DFT results

trigonal tellurium, [11̄00] axis strained uniaxially by +1.6%
functional: revPBE
energy relative to the unstrained cell: 1.001 meV/atom
uniaxial stress, positive in tension: 0.089 GPa

Sn₂Ru (I4/mcm), at 5 GPa
functional: PET-MAD-S 1.6 (machine-learned potential)
volume: 18.7 Å³/atom
measured: Sn2Ru (I4/mcm) at ambient pressure: volume = 19.37 Å³/atom (diffraction)

HgSiN₂ (P3m1), ε_biax = +2.4% in the (112̄0) plane
functional: PBE
mean in-plane stress, positive in tension: 5.848 GPa

CaRuO3 (Imma)
functional: PBE
calculated band gap: 0.00 eV
measured: CaRuO3 (Pnma): band gap = 0 eV (a metal, no gap)

δ-WN (P-6m2), +3% biaxial strain in the (0001) plane
functional: r2SCAN
density of states within about 0.2 eV of the Fermi level: 0.494 states/eV per atom
mean Fermi velocity: 7.063 10⁵ m/s
energy relative to the unstrained cell: 35.82 meV/atom
mean in-plane stress, positive in tension: 18.72 GPa

silicon(IV) oxide (R32)
functional: PBE
volume: 16.4 Å³/atom
measured: SiO2 (P3221): volume = 12.55 Å³/atom (diffraction)

Sn₂InAuLi₄ (R3̄m)
functional: PBE
energy of formation: -0.38 eV/atom

GaBPAs (R3m)
functional: PBEsol
volume: 16.7 Å³/atom

PbSi₃C₂Ge₂ (Cm)
functional: GFN1-xTB (tight binding)
density of states within about 0.2 eV of the Fermi level: 0.190 states/eV per atom

VBiN₂F₂ (Cmmm), strained +6.75% in shear between [001] and [100]
functional: PBE
net moment: 0.19 μB/atom

Ti8Si5Ge3 (Pm), +1% uniaxial strain along [010]
functional: PBE
volume: 15.6 Å³/atom

Al₂NP (R3m), [11̄00] axis strained uniaxially by -0.8%
functional: PET-OMat-S (machine-learned potential)
volume: 15.1 Å³/atom

ordered Ge₀.₅Si₂Sn₀.₅C₂ (R3m), ε_biax = -0.8% in the (0001) plane
functional: PBE
strain normal to the (0001) plane: 0.341 %

AlGa₅As₆ (Cm)
functional: PBEsol
remark: doubtful: the gap is so narrow that the bands may be inverted
hole mass (harmonic mean over directions): 0.042 m_e

Sr2BN2Br (R-3m), -2% biaxial strain in the (0001) plane
functional: PBEsol
static permittivity: 7.6

ordered VS₀.₅Se₁.₅ (P3m1), ε_biax = +1% in the (0001) plane
functional: optB86b-vdW
net moment: 0.27 μB/atom